## hafnium tin platinum sulfide HfSn$_{2}$PtS$_{8}$ (C2/m), +1.5% equibiaxial strain in (100)
BEEF-vdW results
energy relative to the unstrained cell: 1.913 meV/atom
mean in-plane stress, positive in tension: 0.880 GPa

## RbSrIrH6 (F-43m), on the lattice of CsSrIrH6
HSE12 results
computed band gap: 4.78 eV

## wurtzite indium monoarsenide (P6$_{3}$mc), uniaxial [11$\bar{2}$0] strain of +2%
r²SCAN results
remark: without LO-TO splitting
top optical phonon: 209 cm-1
experimental value: InAs (P63mc): highest zone-centre phonon = 217.2 cm⁻¹ (nanostructure, 78 K, Raman scattering)

## ScLaAgCu intermetallic (F$\bar{4}$3m)
LDA results
volume: 20.9 Å³/atom

## calcium niobium oxide Ca$_{3}$Nb$_{2}$O$_{8}$ (R$\bar{3}$m)
GW (G₀W₀@HSE06) results
computed band gap: 6.24 eV

## B2Al2PAs3 (Cm)
r²SCAN results
energy of formation: -0.18 eV/atom

## Sr$_{2}$Bi$_{2}$O$_{2}$Te$_{3}$ (C2/m)
PBEsol results
bulk modulus: 35 GPa

## LiMg$_{2}$Ir$_{3}$Ni$_{3}$Ga$_{3}$ (Imm2)
PBEsol results
computed band gap: 0.00 eV

## WIn2PO8 (Cmmm)
vdW-DF-C09 results
density of states within about 0.4 eV of the Fermi level: 0.195 states/eV per atom

## Pb2Ti3O8 (C2/m), +1% biaxial strain in the (010) plane
PBEsol results
static permittivity: 66.9

## AlSbAs$_{2}$ (Cm)
PBEsol results
bulk modulus: 69 GPa

## 1T-titanium(IV) telluride (P$\bar{3}$m1), uniaxial [1$\bar{1}$00] strain of +1%
r2SCAN+D3(BJ) results
remark: without LO-TO splitting
top optical phonon: 272 cm-1

## Pt$_{5}$Au intermetallic (P4/mmm), external pressure of 5 GPa
PBEsol results
lowest optical phonon at the zone centre (negative if imaginary): 51.49 cm⁻¹

## Na3GaP2O8 (C2/m), on the lattice of Na3InP2O8
M08-SO results
computed band gap: 8.65 eV

## Ca$_{2}$N$_{2}$Cl (C2/c)
PBEsol results
elastic Debye temperature: 410.4 K

## In$_{4}$GaP$_{4}$Sb (Imm2)
r²SCAN results
remark: without LO-TO splitting
top optical phonon: 333 cm-1

## ilmenite sodium metaniobate
SevenNet-0+D3(BJ) (machine-learned potential) results
volume: 13.0 Å³/atom
experimental value: volume = 12.83 Å³/atom (diffraction)

## TiMo2Al9 (Fmmm)
PBEsol results
elastic Debye temperature: 566.6 K

## silver indium gallium oxide Ag$_{2}$InGaO$_{4}$ (Pnnm)
B1WC results
computed smallest direct gap: 1.709 eV

## TaMo8 (I4/mmm)
HSE12 results
density of states within about 0.2 eV of the Fermi level: 0.355 states/eV per atom

## yttrium scandium silver oxide Y$_{2}$ScAg$_{3}$O$_{6}$ (C2/m)
r²SCAN results
mean electron mass: 0.61 m_e

## tungsten ruthenium oxide WRu$_{3}$O$_{8}$ (Immm)
r2SCAN-L results
density of states within about 0.4 eV of the Fermi level: 0.481 states/eV per atom

## TaTi3Ge2 (I4mm)
HSE06 results
remark: without LO-TO splitting
top optical phonon: 392 cm-1

## RuPt intermetallic (P4/mmm)
r²SCAN results
lattice constant a: 2.715 Å
lattice constant c: 3.893 Å
density: 17.13 g/cm³
mean distance to the nearest neighbour: 2.715 Å
shortest distance from Pt to its first shell of neighbours: 2.715 Å
longest distance from Pt to its first shell of neighbours: 2.734 Å